Calculated properties

formula; symmetry; case; functional; remark; result; lab value
La2GaFeO6; No. 148; -; hybrid DFT (HSE06); not the ground state; calculated bandgap 3.41 eV; -
Pb2CdSnSe4; R3m; -; DFT (r2SCAN); -; E_form -0.60 eV per atom; -
HfTaGe; Fmmm; -; DFT (PBEsol); -; "electronic DOS in a window of about ±0.2 eV centered on the Fermi energy 0.526 states/eV per atom; VRH shear modulus G 111.4 GPa; Hill-averaged Young's modulus 275.8 GPa; polarization-averaged intraband plasma energy 3.998 eV; (ρλ)_avg over directions 14.61 10⁻¹⁶ Ω m²; polycrystalline Poisson's ratio ν (Hill average) 0.237"; -
Sr2Ag2MgO2Se2; No. 139; -; MACE-MPA-0+D3(BJ) (machine-learned potential); -; mean atomic volume 17.9 Å³ per atom; -
InGa2BP4; No. 160; same cell size and shape as InGa2BAs4; HISS; -; calculated min. direct gap 1.058 eV; -
Li5AlO4; P2/m; -; MS-PBEl; -; E_form -2.10 eV per atom; -
TiRu3; No. 221; -; GAM; without LO-TO splitting; highest-frequency Γ mode without LO–TO splitting 260 cm^-1; -
BaFBr; No. 187; same cell size and shape as BaFI; PBEsol+D3(BJ); -; calculated bandgap 4.10 eV; unstrained BaFBr (P4/nmm): band gap 8.3 eV (excitation spectrum threshold)
TlNbOBr4; No. 5; at 2 GPa; RS-DDH; -; calculated min. direct gap 2.166 eV; -
CaHgBr2; No. 166; -; DFT (PBEsol); -; "single-crystal elastic constant C13 3.66 GPa; single-crystal elastic constant C33 9.01 GPa; single-crystal elastic constant C44 2.15 GPa; polycrystalline Poisson's ratio ν (Hill average) 0.269; polycrystalline longitudinal elastic wave velocity vl 1.731 km s⁻¹; aggregate shear-wave velocity VS 0.973 km s⁻¹"; -
KLi2Sb; No. 166; -; AM05; -; CBM effective mass 0.20 m_0; -
Ta2V3Ni; R-3m; -; DFT (PBEsol); -; "electronic DOS in a window of about ±0.2 eV centered on the Fermi energy 1.117 states/eV per atom; VRH shear modulus G 91.01 GPa; Hill-averaged Young's modulus 239.8 GPa; single-crystal elastic constant C11 328.1 GPa; single-crystal elastic constant C12 158.8 GPa; single-crystal elastic constant C13 153.2 GPa"; -
YAgAs; No. 194; -; DFT (PBEsol); without LO-TO splitting; highest-frequency Γ mode without LO–TO splitting 217 cm^-1; -
Ca2AgSn; No. 225; -; DFT (LDA); -; "electronic DOS in a window of about ±0.2 eV centered on the Fermi energy 0.442 states/eV per atom; mean Fermi velocity ⟨vF⟩ 5.765 10⁵ m/s"; -
SiAs; No. 107; -; hybrid DFT (HSE06); -; calculated bandgap 0.00 eV; SiAs (C2/m): band gap 1.45 eV (powder, diffuse reflectance)
La2IBr5; Cm; -; SevenNet-l3i5+D3(BJ) (machine-learned potential); -; bulk modulus B0 22 GPa; -